Calculated properties

- Ba4Sr4SiGe3 in P-43m: r2SCAN volume 40.4 Å3/atom
- YTi2Rh3 in P4/mmm: r2SCAN volume 16.5 Å3/atom
- V4Co3Ru in Im-3m: HSE06 volume 12.5 Å3/atom
- Sc2BiSbS4 in C2: vdW-DF-C09 volume 23.8 Å3/atom
- Mg6RhAg2 in P-3m1: r2SCAN+SOC volume 18.3 Å3/atom
- hexagonal ZnIn2S4 in P6_3mc: rev-vdW-DF2 volume 23.1 Å3/atom; vs experiment: volume = 22.63 Å³/atom (diffraction)
- K4Cd2PbSn in Amm2: PET-OMAD-S (machine-learned potential) volume 36.9 Å3/atom
- In3AlGaP2As3 in Pm: r2SCAN volume 25.0 Å3/atom
- Rb2NaCrF6 in Fm-3m: r2SCAN+rVV10 volume 14.5 Å3/atom; vs experiment: volume = 14.91 Å³/atom (diffraction)
- NaBeP in P4/nmm: r2SCAN volume 15.7 Å3/atom
- BaAg2Bi2 in P21/m: PBEsol volume 28.2 Å3/atom
- MgCd3STe3 in P3m1: PBEsol volume 31.2 Å3/atom